Computed values

Within rVV10, the point defect V_Se^× (site 5 of 7) in monoclinic ordered W0.75Mo0.25Se1.75Te0.25 (#8) (24-atom supercell) is found to have a calculated largest Eg near the Fermi energy of 0.458 eV and a calculated energy gap between occupied and unoccupied states of 0.458 eV.
GeSi11 (Pmm2) was studied in HSEsol, where its calculated largest Eg near the Fermi energy equals 1.090 eV and its calculated energy gap between occupied and unoccupied states equals 1.090 eV.
Within PBEsol, the point defect N_O (site 2 of 6) in trigonal Mg3CdZn2O6 (#156) (16.7% N substitution) (remark: doubtful) is found to have a calculated largest Eg near the Fermi energy of 0.345 eV.
Within PBE, Li2ZnSnS4 (I-4) is found to have a calculated largest Eg near the Fermi energy of 2.138 eV and a calculated energy gap between occupied and unoccupied states of 2.138 eV. Measurements on Li2ZnSnS4 (Pc) find a band gap of 2.87 eV (powder, diffuse reflectance).
rhombohedral MgZn2In2O6 (#160) was studied in PBEsol, where its calculated largest Eg near the Fermi energy equals 0.904 eV and its calculated energy gap between occupied and unoccupied states equals 0.904 eV.
Within GFN1-xTB (tight binding), Bi substituting for Ge (site 1 of 3) in Ge3Si5 (P1) (1 in 12) is found to have a calculated largest Eg near the Fermi energy of 0.242 eV and a calculated energy gap between occupied and unoccupied states of 0.000 eV.
The point defect V_Cl^× (13-fold site) in tetragonal ordered Ba0.75Ca0.25FCl (#107) (24-atom supercell) was studied in r²SCANh+D4, where its calculated largest Eg near the Fermi energy equals 4.736 eV, its calculated energy gap between occupied and unoccupied states equals 1.290 eV, its net spin magnetic moment per cell equals 1 μ_B and its largest single-site spin moment (m_max) equals 0.019 μ_B.
Within HSE06@PBE, the point defect V_Se^× (site 1 of 2) in rhombohedral ordered CdS0.5Se0.5 (#160) (32-atom supercell) is found to have a calculated largest Eg near the Fermi energy of 1.680 eV and a calculated energy gap between occupied and unoccupied states of 1.680 eV.
Within PBE, the point defect Ga_Zn (site 2 of 2) in triclinic ordered Mg0.625Zn0.375O (#2) (1 of 6 replaced) is found to have a calculated largest Eg near the Fermi energy of 2.063 eV and a calculated energy gap between occupied and unoccupied states of 0.000 eV.
Within HSEsol, trigonal Sc5GaN6 (#164) is found to have a calculated largest Eg near the Fermi energy of 1.196 eV and a calculated energy gap between occupied and unoccupied states of 1.196 eV.
Within optB86b-vdW, trigonal ordered Ge0.25Si0.75 (#156) is found to have a calculated largest Eg near the Fermi energy of 0.307 eV and a calculated energy gap between occupied and unoccupied states of 0.307 eV.
Within PBEsol0, a neutral O vacancy (site 3 of 6) in LaGd3O6 (Pm) (30-atom cell) is found to have a calculated largest Eg near the Fermi energy of 3.559 eV, a calculated energy gap between occupied and unoccupied states of 1.859 eV, a net spin magnetic moment per cell of 63 μ_B and a largest single-site spin moment (m_max) of 6.869 μ_B.
The point defect V_In^× in monoclinic YSc2InN4 (#10) (32-atom supercell) was studied in HSEsol (remark: doubtful: the moment doesn't fit the electron count, so bands are partly filled on this k-mesh), where its calculated largest Eg near the Fermi energy equals 1.207 eV, its calculated energy gap between occupied and unoccupied states equals 0.000 eV, its net spin magnetic moment per cell equals 2.497 μ_B and its largest single-site spin moment (m_max) equals 0.259 μ_B.
The point defect V_O^× in rhombohedral ZnLa2TiO6 (#148) (30-atom supercell) was studied in HSE06, where its calculated largest Eg near the Fermi energy equals 2.288 eV and its calculated energy gap between occupied and unoccupied states equals 2.288 eV. In experiments on undoped ZnLa2TiO6 (P21/c), the band gap is 3.9 eV (powder, diffuse reflectance).
Within HSE06@PBE, a neutral Se interstitial in beta-GaSe (P63/mmc) (32-atom cell) is found to have a calculated largest Eg near the Fermi energy of 1.372 eV and a calculated energy gap between occupied and unoccupied states of 1.372 eV. As measured, undoped GaSe (P63/mmc) has a band gap of 2.0 eV.
Within PBE0, a neutral S vacancy (site 4 of 4) in CsSb2S4 (P-1) (28-atom cell) is found to have a calculated largest Eg near the Fermi energy of 2.709 eV and a calculated energy gap between occupied and unoccupied states of 2.709 eV. As measured, undoped CsSb2S4 (P-1) has an optical gap of 2.05 eV (at an unstated temperature).
Within PBE0@PBE, the point defect S_Br (2-fold site) in monoclinic Cd2YBiO4Br2 (#6) (25% S substitution) is found to have a calculated largest Eg near the Fermi energy of 2.797 eV, a calculated energy gap between occupied and unoccupied states of 1.405 eV, a net spin magnetic moment per cell of 1 μ_B and a largest single-site spin moment (m_max) of 0.293 μ_B.
trigonal InAl2As2P (#156) was studied in r²SCAN, where its calculated largest Eg near the Fermi energy equals 1.822 eV and its calculated energy gap between occupied and unoccupied states equals 1.822 eV.
orthorhombic strontium hafnate (#74) was studied in r²SCAN+rVV10, where its calculated largest Eg near the Fermi energy equals 4.594 eV and its calculated energy gap between occupied and unoccupied states equals 4.594 eV. In experiments on SrHfO3 (cubic perovskite, Pm-3m), the band gap is 6.1 eV.
Within HSE06, the point defect Sb_Ge in hexagonal ordered Ge1.5Si1.5N4 (#174) (16.7% Sb substitution) is found to have a calculated largest Eg near the Fermi energy of 2.850 eV and a calculated energy gap between occupied and unoccupied states of 0.000 eV.
The point defect F_i^× in 1T-SnSSe (27-atom supercell) was studied in TPSS, where its calculated largest Eg near the Fermi energy equals 0.343 eV and its calculated energy gap between occupied and unoccupied states equals 0.000 eV. In the lab, SnSSe (alloy, P-3m1) shows a band gap of 1.59 eV (nanostructure, diffuse reflectance).
tetragonal ordered Sr0.5Ba0.5F2 (#123) was studied in HSE06@PBE, where its calculated largest Eg near the Fermi energy equals 8.634 eV and its calculated energy gap between occupied and unoccupied states equals 8.634 eV.
Within r²SCAN+D3(BJ), trigonal In2Ga3AlN6 (#156) is found to have a calculated largest Eg near the Fermi energy of 1.085 eV and a calculated energy gap between occupied and unoccupied states of 1.085 eV.
Within PBE0@PBE, MgO (Fm-3m) is found to have a calculated largest Eg near the Fermi energy of 7.583 eV and a calculated energy gap between occupied and unoccupied states of 7.583 eV. When it is measured, the band gap is 7.7 eV (approximate).
Within PBEsol, F substituting for O (next to 6 Mg) in Mg5ZnO6 (C2/m) (1 in 12) (remark: doubtful) is found to have a calculated largest Eg near the Fermi energy of 2.837 eV.
Al substituting for Ga (site 2 of 2) in YGa2N3 (P3m1) (1 in 8) was studied in HSE06, where its calculated largest Eg near the Fermi energy equals 2.572 eV and its calculated energy gap between occupied and unoccupied states equals 2.572 eV.
The point defect S_Te in cubic ordered Cd0.75Hg0.25Te (#215) (1 of 16 replaced) was studied in PBE0@PBE, where its calculated largest Eg near the Fermi energy equals 1.821 eV and its calculated energy gap between occupied and unoccupied states equals 1.821 eV. In the lab, Cd0.75Hg0.25Te (alloy, F-43m) shows an optical gap of 1.15 eV (film, electrodeposited as x = 0.72, annealed at 300 C with Hg loss, optical absorption).
MnS (R-3m) was studied in PBE0, where its calculated largest Eg near the Fermi energy equals 3.524 eV, its calculated energy gap between occupied and unoccupied states equals 3.524 eV and its largest single-site spin moment (m_max) equals 4.384 μ_B. In experiments on MnS (α, Fm-3m), the ordered moment is 5 μB (for Mn, 4.2 K).
The point defect Bi_Si (site 2 of 2) in monoclinic ordered Ge0.25Si0.75O2 (#10) (1 of 12 replaced) was studied in HSE06, where its calculated largest Eg near the Fermi energy equals 2.094 eV, its calculated energy gap between occupied and unoccupied states equals 1.208 eV, its net spin magnetic moment per cell equals 1 μ_B and its largest single-site spin moment (m_max) equals 0.159 μ_B.
Within HSE06, the point defect Ge_Si^× (next to 4 Sn) in trigonal Sn3GeSi2 (#156) (24-atom supercell) is found to have a calculated largest Eg near the Fermi energy of 0.384 eV and a calculated energy gap between occupied and unoccupied states of 0.384 eV.
Within r²SCAN, orthorhombic Y2Sc3N5 (#71) is found to have a calculated largest Eg near the Fermi energy of 0.386 eV and a calculated energy gap between occupied and unoccupied states of 0.386 eV.
chalcopyrite silver aluminium telluride was studied in r²SCAN, where its calculated largest Eg near the Fermi energy equals 1.681 eV and its calculated energy gap between occupied and unoccupied states equals 1.681 eV. Experiment gives it a band gap of 2.35 eV (chalcopyrite).